Sn2GeN (space group P6_3/mmc, #194) was studied in hybrid DFT (HSE06), where its calculated Eg equals 0.0 eV.
Within DFT-PBEsol, PbSi4O9 (space group C2) is found to have a modulus of rigidity (Hill average) of 72.56 GPa, a Young's modulus (Voigt–Reuss–Hill average) of 186.1 GPa, a Voigt-Reuss-Hill Poisson ratio ν_VRH of 0.282, a vL (polycrystal) of 6.956 km s⁻¹ and a speed of sound (shear waves, polycrystal) of 3.833 km s⁻¹.
Within DFT (LDA), Al3Co2Ru (space group P4/mmm, #123) is found to have a DOS within ~0.2 eV of EF of 0.432 states/eV per atom.
rock-salt neptunium antimonide was studied in PBEsol+SOC, where its DOS within ~0.2 eV of EF equals 3.048 states/eV per atom, its maximum site-projected spin moment equals 3.350 Bohr magnetons and its maximum magnitude of the site-projected orbital moment equals 4.062 Bohr magnetons. In the lab, it shows an ordered moment of 2.5 μB (for Np, 4.2 K).
Within DD-r2SCANH, 1T-PtS2 (space group P-3m1) (+4.5% shear strain between [11-20] and [0001]) is found to have a calculated Eg of 1.1 eV. In the lab, unstrained PtS2 (P-3m1) shows a band gap of 0.95 eV (layer-type structure).
ScGeSbTe4 (space group R3m, #160) was studied in r2SCAN+rVV10, where its DOS within ~0.2 eV of EF equals 0.095 states/eV per atom.
ZrTi4Se10 (space group P-3m1, #164) was studied in HSE06+D3(BJ) (remark: doubtful), where its calculated Eg equals 0.2 eV.
PdS (space group P63/mmc) (+1% biaxial strain in the (0001) plane) was studied in MACE-MPA-0 (machine-learned potential), where its volume per atom equals 17 Å³ per atom. When unstrained PdS (P42/m) is measured, the volume is 17.08 Å³/atom (diffraction).
Within SOGGA11-X, GaHg2CuSe4 (space group Fmm2, #42) (remark: doubtful: it includes the strain energy of another functional's geometry) is found to have an energy relative to the ordered I-4 structure of 11.43 meV/atom.
In9CuNi5 (space group P31m, #157) was studied in HSE12s, where its volume per atom equals 18 Å³ per atom.
Within hybrid DFT (HSE06), Cu6TaVTe8 (space group P-4m2) is found to have a conduction-band effective mass of 1.63 m₀.
Within vdW-DF-C09, Ga2IBr (space group C2/m, #12) (-1.6% biaxial strain parallel to (001)) is found to have a calculated minimum direct band gap of 0.697 eV.
Within DFT (r2SCAN), filled skutterudite CaOs4Sb12 (space group Im-3) (remark: doubtful: it includes the strain energy of another functional's geometry) is found to have a formation energy from the elements of -0.2 eV per atom.
Within DFT-PBEsol, Cu2Co2MoZr3 (space group P4mm, #99) is found to have a volume per atom of 15 Å³ per atom.
Within DFT-PBEsol, Al3GaSbAs3 (space group P3m1, #156) is found to have a formation energy from the elements of -0.3 eV per atom.
Ag3Nb (space group Fm-3m, #225) was studied in DFT-PBEsol, where its formation energy from the elements equals 0.3 eV per atom.
Pb2HgTe3 (space group Immm) was studied in DFT (r2SCAN), where its formation energy from the elements equals -0.3 eV per atom.
GaZr2B (space group R-3m, #166) was studied in hybrid DFT (HSE06), where its formation energy from the elements equals -0.6 eV per atom.
C10H4Cl2N2S (space group P-1, #2) (under 1.5 GPa pressure) was studied in HSE06+D3 (remark: doubtful), where its conduction-band effective mass equals 2.12 m₀.
Hg3MgTeSe3 (space group Cm, #8) was studied in hybrid DFT (HSE06), where its calculated minimum direct band gap equals 0.410 eV.
Within DFT (r2SCAN), CdNi7 (space group Fm-3m, #225) is found to have a net magnetic moment μ of 0.5 μB/atom.
CoHfGe (space group Pnma, #62) (+1.2% biaxial strain parallel to (001)) was studied in DFT-PBEsol, where its strain energy equals 3.420 meV/atom and its average in-plane stress (tensile positive) equals 3.030 GPa.
Within HISS, TiPt (space group P4/mmm, #123) is found to have a calculated Eg of 0.0 eV.
SrBi2O6 (space group P-31m) (at 7.5 GPa) was studied in DFT-PBEsol, where its volume per atom equals 15 Å³ per atom. Experiment gives SrBi2O6 (P-31m) at ambient pressure a volume of 15.77 Å³/atom (diffraction).
rock-salt BaS (space group Fm-3m) (+2.4% biaxial strain in the (111) plane, other dimensions held) was studied in hybrid DFT (HSE06), where its calculated minimum direct band gap equals 3.365 eV. As measured, unstrained BaS (NaCl structure, Fm-3m) has a smallest direct gap of 3.94 eV (2 K, at X).
Within DFT (r2SCAN), Ag2Au (space group Immm, #71) is found to have a bulk modulus B of 120 GPa.
PtPdSi (space group F-43m) was studied in DFT (r2SCAN) (remark: doubtful), where its DOS within ~0.2 eV of EF equals 0.449 states/eV per atom, its mean Fermi speed equals 6.639 10⁵ m/s and its ΔE relative to Pnma equals 25.87 meV/atom.
SnPTe3 (space group Pm) (Pm order with 67% unlike pairs) was studied in DFT (r2SCAN), where its DOS within ~0.4 eV of EF equals 0.323 states/eV per atom.
Within PBEsol+D3(BJ), AsFCl2 (space group Cm, #8) (under 1 GPa pressure) is found to have a conduction-band effective mass of 0.84 m₀.
Within r2SCAN+D4, C8H8N2O2 (space group C2/c, #15) is found to have a calculated minimum direct band gap of 2.824 eV.
Within hybrid DFT (HSE06), BiNiPbF (space group P4/nmm, #129) (uniaxial strain ε = +0.75% along [001]) (remark: doubtful: the k-mesh, or the interpolation on it, may be too coarse) is found to have a DOS within ~0.2 eV of EF of 0.366 states/eV per atom.
germanium disulfide (space group P4_2/nmc, #137) (under 1 GPa pressure) was studied in DFT (r2SCAN), where its harmonic average of the effective mass of holes over crystal directions equals 1.093 m₀.